First-principles data

| Crystal | Space group | Case | Theory | Remark | Result | experiment |
|---|---|---|---|---|---|---|
| Si7AsH7 | P1 | - | r2SCAN+rVV10 | - | formation energy 0.0 eV atom⁻¹ | - |
| TiH2Se3 | P2_1 | element: Se | r²SCAN | - | average screening contribution to the Se 3d5/2 shift 0.72 eV | - |
| dipotassium tetrachlorozincate (K2ZnCl4) | Pnma | - | HSE06 | - | computed band gap E_g 6.0 eV | - |
| NaBa3S3Br | R3m | - | r²SCAN | - | computed minimum direct energy gap 2.49 eV | - |
| BaSnGe3 | I4mm | - | r²SCAN | - | computed band gap E_g 0.0 eV | - |
| Lu2O2S | P-3m1 | - | HSE06 | - | computed minimum direct energy gap 4.20 eV; density 8.87 g cm⁻³ | optical gap = 4.48 eV (at an unstated temperature, by diffuse reflectance, on a powder), density = 9.02 g/cm³ (hexagonal) |
| Cs2TlIrBr6 | P-3m1 | - | HSE06 | - | computed band gap E_g 2.9 eV | - |
| Li4Al2Si | R-3m | - | r²SCAN | - | formation energy -0.2 eV atom⁻¹ | - |
| CsAuH3 | I4/mmm | - | r2SCAN+rVV10 | - | volume 18 Å³/atom | - |
| NaPt2H6 | P4/mmm | - | r²SCAN | - | volume 9 Å³/atom | - |
| La3MnAlS7 | P6_3 | - | r²SCAN | - | density 4.34 g cm⁻³; ΔE vs. competing phases -21 meV/atom; cohesive energy 5.34 eV atom⁻¹ | - |
| ZnGa2SiP4 | I-42m | - | r2SCAN, of the electrons alone, at long wavelengths | - | birefringence 0.008; RI 3.069 | - |
| Tl2TaMoS4 | P-6m2 | - | r²SCAN | - | transparency bandwidth above the lowest plasmon energy 0.00 eV; width of the photon-energy interval showing hyperbolic behaviour 0.19 eV; C* 4; perceptual lightness L* 67; a* -1; yellowness (b*) -4 | - |
| sodium trichlorostannate (NaSnCl3) | Pnma | - | r2SCAN+rVV10 | - | formation energy -1.6 eV atom⁻¹ | - |
| Na3O(NO2) | Cmm2 | - | r²SCAN | without LO-TO splitting | maximum zone-center phonon frequency (no LO-TO splitting) 1297 cm-1 | - |
| Na6Li2Hg | I4/mmm | - | r²SCAN | - | formation energy -0.1 eV atom⁻¹ | - |
| ScTiNbO6 | P4_2 | - | r²SCAN | - | density 4.55 g cm⁻³; ΔE vs. competing phases 33 meV/atom; cohesive energy 6.89 eV atom⁻¹ | - |
| LaCuOI2 | P4/nmm | - | r2SCAN+D4 | - | density 5.85 g cm⁻³; ΔE vs. competing phases 15 meV/atom | - |
| RbInAl2Te4 | I422 | - | r2SCAN+rVV10 | - | magnetic moment 0.0 Bohr magnetons per atom | - |
| HfZrF8 | C2 | - | rev-vdW-DF2 | - | computed minimum direct energy gap 5.47 eV | - |
| zinc selenate (ZnSeO4) | I-4 | - | r²SCAN | - | density 3.45 g cm⁻³; ΔE vs. competing phases 27 meV/atom; cohesive energy 3.57 eV atom⁻¹ | - |
| TcRu2Si2 | I4mm | - | r²SCAN | - | density 9.29 g cm⁻³; ΔE vs. competing phases 46 meV/atom; cohesive energy 6.12 eV atom⁻¹; density of states at the Fermi energy 0.44 per eV per atom | - |
| Sr2HfSnO6 | P2_1/c | - | r²SCAN | - | formation energy -3.1 eV atom⁻¹ | - |
| silver diboride (AgB2) | P6/mmm | - | PBEsol | - | density 6.95 g cm⁻³; density of states at the Fermi energy 0.30 per eV per atom | - |
| ScIrH3 | Cmcm | - | r²SCAN | - | computed band gap E_g 0.0 eV | - |
| SrU2O7 | R-3m | - | r²SCAN | - | magnetic moment 0.0 Bohr magnetons per atom | - |
| YNi2ScO6 | R3 | - | r2SCAN+U | - | computed band gap E_g 0.6 eV | - |
| Cu3Si5P8 | Pmm2 | - | r²SCAN | - | formation energy -0.3 eV atom⁻¹ | - |
| ScAgAu3 | Cm | - | r²SCAN | - | electrical resistivity at 300 K 11 micro-ohm cm | - |
| Li8CeO6 | R-3 | - | r²SCAN | - | computed band gap E_g 2.8 eV | - |
| Li2MgPb3 | P4/mmm | - | r²SCAN | - | width of the photon-energy interval showing hyperbolic behaviour 0.00 eV; C* 19; perceptual lightness L* 96; a* -6; yellowness (b*) 18; lowest plasma energy ħω_p over all polarisations 7.85 eV | - |
| Heusler YPd2In | - | - | PBEsol | - | formation energy -0.8 eV atom⁻¹ | - |